crystal, space group, system, method, remark, highest Γ-point phonon frequency [cm^-1], experimental value
SrCaPt2Ga2, P-3m1, -, hybrid DFT (HSE06), without LO-TO splitting, 211, -
Ba4Pt2ZnCuSb4, Imm2, "ε_[001] = -3%, uniaxial", PET-OMat-S (machine-learned potential), without LO-TO splitting, 186, -
TaWGeSi3, P4mm, "biaxial ε∥ = +1.6%, (100) plane", DFT-PBEsol, without LO-TO splitting, 368, -
Ni3C (nickel carbide), R-3c, "biaxial ε∥ = +1.2%, (0001) plane", hybrid DFT (HSE06), without LO-TO splitting, 694, -
CaLa2Hg3, P4/mmm, -, hybrid DFT (HSE06), without LO-TO splitting, 151, -
NbPt, P2/m, -, hybrid DFT (HSE06), without LO-TO splitting, 230, -
Al2O3, R3m, -, DFT-PBEsol, without LO-TO splitting, 848, "Al2O3 (corundum, R-3c): highest zone-centre phonon 751 cm⁻¹ (ceramic, Raman backscattering)"
Pd3Ga2, I4/mmm, -, PET-OMat-S (machine-learned potential), without LO-TO splitting, 186, -
LaZrCu2Sb2, P-3m1, -, DFT-PBEsol, without LO-TO splitting, 238, -
NaMgAsO4, I-4, P = 20 GPa, DFT-PBEsol, without LO-TO splitting, 867, -
Mo2WSe6, Cm, P = 1.5 GPa, r²SCAN+D3(BJ), without LO-TO splitting, 349, -
YCo2SiAs, I4mm, in the unit cell of YCo2SiP, DFT-PBEsol, without LO-TO splitting, 434, -
GaAl5N6, P3m1, "ε_[0001] = -2%, uniaxial", DFT-PBEsol, without LO-TO splitting, 869, -
Rh2Ni2Mg3In, Fmmm, -, DFT (r2SCAN), without LO-TO splitting, 342, -
Sr3Ga2Se6, I4/mmm, -, DFT (r2SCAN), without LO-TO splitting, 286, -
Cd3Hg2STe4, Imm2, -, PET-OMAD-S (machine-learned potential), without LO-TO splitting, 230, -
Cd2HfSnO6, R3, "+3% (0001) biaxial strain, out-of-plane dimension fixed", DFT (r2SCAN), without LO-TO splitting, 683, -
YNbO4 (yttrium niobate), P2/c, "ε_[100] = -2.4%, uniaxial", DFT-PBEsol, without LO-TO splitting, 803, "unstrained YNbO4 (M fergusonite (monoclinic), C2/c): highest zone-centre phonon 815 cm⁻¹ (powder, Raman-active modes only, Raman spectroscopy)"
Y2Pt3PdAl2, P3m1, -, DFT-PBEsol, without LO-TO splitting, 303, -
In2AlGa3P6, P1, -, DFT (r2SCAN), without LO-TO splitting, 436, -
NaO3 (sodium ozonide), P2_1, -, MACE-MPA-0 (machine-learned potential), without LO-TO splitting, 969, -
PbSi2Ge3, P3m1, -, DFT (r2SCAN), without LO-TO splitting, 385, -
RbPBr6, C2/m, "biaxial ε∥ = -1.5%, (001) plane", hybrid DFT (HSE06), without LO-TO splitting, 381, -
BaAgAuGa2, Imm2, -, DFT-PBEsol, without LO-TO splitting, 185, -